DFT results

Q: What does r2SCAN meta-GGA give for Co3IrPt4 (P-3m1)?
A: The mean atomic volume is 13.8 Å^3/atom.

Task: estimate the r2SCAN meta-GGA result for CuMnO2 (C2/m).
Answer: mean atomic volume 11.4 Å^3/atom
Experiment gives it a volume of 11.38 Å³/atom (diffraction).

Task: estimate the r2SCAN+U result for nickel aluminate (NiAl2O4) (P1).
Answer: mean atomic volume 9.3 Å^3/atom

Q: What does r2SCAN meta-GGA give for Sr2Y2O5 (Cmcm)?
A: The mean atomic volume is 15.5 Å^3/atom.

Task: estimate the r2SCAN meta-GGA result for La2NF (Fd-3m).
Answer: mean atomic volume 18.2 Å^3/atom

Q: What does r2SCAN meta-GGA give for Cs2Rb3Sr2Ta2O8F3 (C2)?
A: The mean atomic volume is 24.2 Å^3/atom.

Task: estimate the SCAN result for Zr6Pb2C3Bi4 (C2/m).
Answer: mean atomic volume 22.6 Å^3/atom

Q: What does HSE06+D3 give for chalcopyrite MgSnAs2?
A: The mean atomic volume is 26.4 Å^3/atom.